DFT results

Experimentally, ZrW2O8 (P213) has a band gap of 4.0 eV. When zirconium tungstate (ZrW₂O₈) (P2₁3) is calculated with HSE06, the calculated energy band gap is 5.2 eV.